With DFT-r2SCAN, we obtain for the (110) surface of MnRhP4 (space group P2/m) (9.7 Å film) a net magnetization of 0.17 μ_B/atom. In experiments on bulk Hf2SSe3 (alloy, P-3m1), the band gap is 1.35 eV (300 K, optical absorption edge). With PBE+D3(BJ), we obtain for a two-dimensional structure of Hf2SSe3 (space group No. 12) (2 layers) a theoretical band gap of 0.49 eV.